{"formula": "Rh3Gd2Si5", "sg": "Ibam", "xc": "PBE+U", "net magnetic moment [μB/atom]": 0.00}
{"formula": "MnGa4", "sg": "Im-3m", "case": "+2.4% biaxial strain in the (001) plane", "xc": "PBEsol", "net magnetic moment [μB/atom]": 0.00}
{"formula": "MnAs", "sg": "P63/mmc", "xc": "PBEsol", "net magnetic moment [μB/atom]": 1.22, "experiment": "saturation moment per atom = 1.7 μB (hexagonal NiAs-type, single crystal, 0 K, magnetization)"}
{"formula": "Hg2EuO2F2", "sg": "P4/mbm", "xc": "PBE+U", "net magnetic moment [μB/atom]": 0.00}
{"formula": "PdPtFeMn", "sg": "Pmmm", "xc": "TPSS", "remark": "not the ground state", "net magnetic moment [μB/atom]": 1.85}
{"formula": "VTiO4", "sg": "Imm2", "xc": "vdW-DF", "net magnetic moment [μB/atom]": 0.17}
{"formula": "Fe3MgB2", "sg": "P6422", "xc": "PBE", "net magnetic moment [μB/atom]": 0.83}
{"formula": "MoLu2N2O2", "sg": "P-6m2", "case": "P = 2.5 GPa", "xc": "HSE06", "net magnetic moment [μB/atom]": 0.22}